Computed values

When unstrained Ba3V2O8 (R-3m) is measured, the band gap is 3.57 eV (powder, UV-vis diffuse reflectance). We ran HLE17 on Ba3V2O8 (R-3m) (+1.5% uniaxial strain along [1-100]) and found that its calculated band gap is 3.8 eV. When As2Ga3InP2 (Cm) is calculated with GAM, the calculated band gap is 0.6 eV.